Computed values

Calculations on Fe₂TiV in P4/mmm (+1.2% uniaxial strain along [001]) with DFT (PBEsol) yield a mean atomic volume of 12 Å^3/atom. With MACE-MPA-0 (machine-learned potential), we obtain for Cu₂GaInO₄ in P3̄m1 a formation enthalpy of -1.3 eV atom⁻¹. With GFN1-xTB (tight binding), we obtain for a sheet of NbW2S5Se (-3% uniaxial strain along a shortest lattice vector) a DOS within ~0.2 eV of EF of 0.670 states/eV per atom, a strain energy of 8.435 meV per atom and a uniaxial stress (tension positive) of -2.961 N/m. Calculations on CInNb₂ MAX phase in P6₃/mmc with DFT (r2SCAN) (remark: without LO-TO splitting) yield a highest optical phonon frequency at Γ of 625 cm-1. With CHGNet 0.3.0 (machine-learned potential), we obtain for cubic perovskite silver tantalate (-3% biaxial strain in the (001) plane, other dimensions held) a lowest Γ-point phonon frequency excluding acoustic modes (imaginary reported as negative) of -196.6 cm-1. With DFT (PBE), we obtain for CuMg₂O₃ in Immm (-1.6% uniaxial strain along [010]) a distance from Mg to its farthest first-shell neighbor of 2.133 Å and a mean lateral strain ε_lat of 0.651 %. With DFT (r2SCAN), we obtain for N₂TiW in P6̄m2 (-1% biaxial strain in the (0001) plane) a Fermi velocity averaged over the Fermi surface of 2.349 10⁵ m/s. Calculations on ordered ZnSe₀.₅Te₀.₅ in P3m1 (+3% shear strain between [1-100] and [0001]) with Stillinger-Weber (force field) yield a strain energy of 2.039 meV per atom and a shear stress of 0.843 GPa. Calculations on InGaSeTe in Ima2 (-1.2% biaxial strain in the (001) plane) with DFT (PBEsol) yield a calculated energy band gap of 0.0 eV. Calculations on BiCuS₂ in Pnma (+3.6% biaxial strain in the (001) plane, other dimensions held) with DFT (PBE) yield a ⟨dNN⟩ of 2.425 Å, a shortest S–neighbor distance in the first coordination shell of 2.334 Å and a distance from S to its farthest first-shell neighbor of 2.620 Å. Calculations on WZ indium phosphide with PET-OMat-S (machine-learned potential) yield a mean atomic volume of 26 Å^3/atom. Measurements on InP (F-43m) find a volume of 25.41 Å³/atom (diffraction). Calculations on Al₂GaP₃ in P3m1 with DFT (PBE) yield a formation enthalpy of -0.6 eV atom⁻¹. With DFT (PBEsol), we obtain for PbTe in Fm-3m (at 4 GPa) a G_Hill of 32.15 GPa, a polycrystalline Young's modulus (Hill) of 82.30 GPa, a stiffness matrix element C11 of 174.4 GPa, a stiffness matrix element C12 of 6.26 GPa and a stiffness matrix element C44 of 14.66 GPa. When PbTe (Fm-3m) at ambient pressure is measured, the Young's modulus is 58 GPa, the C11 is 107.2 GPa (single crystal, 298 K, adiabatic) and the C44 is 13.2 GPa (300 K). When PbTe (cubic, Fm-3m) at ambient pressure is measured, the shear modulus is 22 GPa (293 K, polycrystal average from single-crystal data). When PbTe (Fm-3m) at ambient pressure is measured, the C12 is 7 GPa (single crystal, 300 K). With DFT (PBEsol), we obtain for BiFeO₆Sc₂ in Cm (+1% biaxial strain in the (001) plane) a magnetization M of 0.5 μ_B/atom. With r²SCAN+rVV10, we obtain for FeH₄O₄Pt in P2/m (on the lattice of H4FeNiO4) a magnetization M of 0.2 μ_B/atom. With DFT (PBEsol), we obtain for Ta₂W in P3̄m1 (on the lattice of WMo2) a calculated energy band gap of 0.0 eV. With PBEsol+U, we obtain for an atomically thin sheet of Cl₆MnNi₂ an ionisation energy of 6.9 eV. With DFT (PBEsol), we obtain for In₃Ni in Immm (remark: without LO-TO splitting) a highest optical phonon frequency at Γ of 222 cm-1. With DFT (r2SCAN), we obtain for GeMoSi₇W₃ in Imm2 (remark: doubtful: it includes the strain energy of another functional's geometry) a formation enthalpy of -0.3 eV atom⁻¹. Calculations on ordered SnS₀.₅Se₁.₅ in P3̄m1 with PBE+D3(BJ) yield a cell parameter a of 3.798 Å, a unit cell dimension c of 23.82 Å, a density of 5.651 g/cm^3, a ⟨dNN⟩ of 2.687 Å, a shortest S–neighbor distance in the first coordination shell of 2.626 Å and a distance from S to its farthest first-shell neighbor of 2.626 Å. Calculations on AgSe₂Y in P3m1 with DFT (PBEsol) yield a lowest Γ-point phonon frequency excluding acoustic modes (imaginary reported as negative) of 55.25 cm-1. With DFT (LDA), we obtain for AgLaOTe in P3m1 a formation enthalpy of -1.6 eV atom⁻¹. Calculations on GaLi₄Mn₃O₈ in C2 with DFT (r2SCAN) yield a highest spin magnetic moment among all atomic sites of 3.730 μ_B. Calculations on NbSi2C2Sn in P3m1 with rev-vdW-DF2 (remark: doubtful: it includes the strain energy of another functional's geometry) yield a formation enthalpy of 0.5 eV atom⁻¹.